Computed values

## trigonal Ge2Sc2Se5 (P-3m1), two-dimensional (2D) nanosheet, 1 layer thick
LDA results
ionization potential: 6.2 eV

## hexagonal HfNi2Sb (P6_3/mmc), niobium on the hafnium site (Nb_{Hf}), x_Nb = 25%
PBEsol results
density of states within about 0.4 eV of the Fermi level: 0.532 states/eV per atom

## orthorhombic Mg3TeSe2 (Cmc2_1)
MACE-MPA-0 (machine-learned potential) results
volume: 29 Å³ per atom

## NaCl-type tin selenide
PBEsol results
volume: 26 Å³ per atom
measured: volume = 27.27 Å³/atom (diffraction)

## rock-salt ZnO (Fm-3m), (110) surface, 9.1 Å film
PBEsol results
mean distance to the nearest neighbour: 2.042 Å
distance between the film's outermost nuclei: 7.438 Å
shortest distance between two atoms: 2.019 Å

## orthorhombic TaVN2(100) (Imm2), 7.1 Å thick film
r2SCAN+rVV10 results
work function: 4.5 eV

## monoclinic Cs6InAs3 (P2_1/m), mercury on the indium site (Hg_{In}), substituted fraction x = 1/4
r2SCAN+D3(BJ)-ATM results
net spin moment of the cell: 1 μB
largest spin moment on one atom: 0.178 μB

## monoclinic BiSbS3 (P2_1/m), two-dimensional (2D) nanosheet, 1 layer thick
PBE+D3(BJ) results
mean distance to the nearest neighbour: 2.665 Å
height between the outermost atoms: 6.579 Å
lattice constant a: 3.931 Å
lattice constant b: 6.886 Å